First-principles data

compound; space group; functional; remark; atomic volume [Å^3/atom]; experiment
sodium beta-alumina (NaAl₁₁O₁₇); -; PBE0; -; 10.5; volume 10.53 Å³/atom (diffraction)
platinum monosulfide; P4₂/mmc; rev-vdW-DF2; -; 18.8; volume 18.36 Å³/atom (diffraction)
α-strontium metatantalate; -; PBE+D3; -; 13.2; volume 13.12 Å³/atom (diffraction)
zircon-type lutetium orthophosphate; -; PBE0; -; 11.6; volume 11.45 Å³/atom (diffraction)
cubic Laves phase HoIr₂; -; PET-OMat (a learned potential that was trained on PBE), at its own relaxed structure and not DFT's; -; 18.0; volume 17.60 Å³/atom (diffraction)
orthorhombic iron disilicide; -; OFR2; -; 12.2; volume 12.54 Å³/atom (diffraction)
potassium nonahydridorhenate(VII); P-62m; optB86b-vdW; -; 11.7; volume 12.23 Å³/atom (diffraction)
silver gallium telluride; I-42d; optB86b-vdW; -; 30.8; volume 29.51 Å³/atom (diffraction)
Bi₄O₃(BO₃)₂; P2₁/c; PBE0; -; 13.8; volume 13.55 Å³/atom (diffraction)
L21 Ni₂ZrAl; -; optB86b-vdW; -; 14.1; -
Ba₆Al₄(B₆O₁₃)(B₆O₁₄)(BO₃)₂; P-1; PBEsol; -; 12.4; volume 12.44 Å³/atom (290 K, diffraction)
RuGa₂; Fddd; r2SCAN; -; 14.0; -
baghdadite (Ca₃ZrSi₂O₉); -; PBEsol; -; 12.9; volume 13.05 Å³/atom (diffraction)
NaAlGe; P4/nmm; revTPSS; -; 21.1; volume 21.46 Å³/atom (diffraction)
chalcopyrite cadmium silicon phosphide; -; r2SCAN+D3; -; 20.9; -
CuAl2-type Zr₂Ni; -; vdW-DF2; -; 19.6; volume 18.32 Å³/atom (diffraction)
monoclinic TlGaSe2; C2/c; revPBE+D3; "D3 may have made this false; it relaxed far from the starting structure"; 28.2; volume 28.00 Å³/atom (diffraction)
Ca₄Al₆WO₁₆; I-43m; PBE0; -; 15.2; volume 14.85 Å³/atom (diffraction)
chromium gallium carbide; P6₃/mmc; vdW-DF3-opt2; -; 11.0; -
zircon-type scandium orthophosphate; I4₁/amd; HSEsol; -; 10.2; volume 10.50 Å³/atom (diffraction)
2-manganese tetraphosphide; P-1; RPBE; -; 14.9; volume 14.61 Å³/atom (diffraction)
TlAgSe₂; P-31m; vdW-DF3-opt2; -; 28.2; volume 28.01 Å³/atom (diffraction)
filled skutterudite LaFe₄Sb₁₂; -; PBE; -; 22.8; -
Bi₂Ge₃O₉; P6₃/m; r2SCAN+D4; -; 14.8; volume 14.86 Å³/atom (diffraction)
Rh2Si; Pnma; revTPSS; -; 12.9; -
Ba₅Nb₄O₁₅; P-3m1; r2SCANh; -; 14.3; volume 14.28 Å³/atom (298 K, diffraction)
perovskite lanthanum rhodate; -; vdW-DF-cx; -; 12.4; volume 12.43 Å³/atom (294 K, diffraction)
L12 Zr₃Al; -; HSE06+D3; -; 19.7; volume 21.18 Å³/atom (diffraction)
silver(I) tungstate; Pnn2; SCAN; -; 13.4; -
cobalt diphosphide; P2₁/c; PBE+D3; -; 12.7; -
half-Heusler titanium nickel tin; -; optB86b-vdW; -; 17.2; volume 17.47 Å³/atom (diffraction)
B1 hafnium monocarbide; -; r2SCAN-L; -; 12.6; -